Within SevenNet-l3i5 (machine-learned potential), HfSiO4 (I-4m2, no. 119) ((001) plane strained biaxially by -0.75%) is found to have a volume of 11.4 Å³ per atom. As measured, unstrained HfSiO4 (I41/amd) has a volume of 10.73 Å³/atom (diffraction).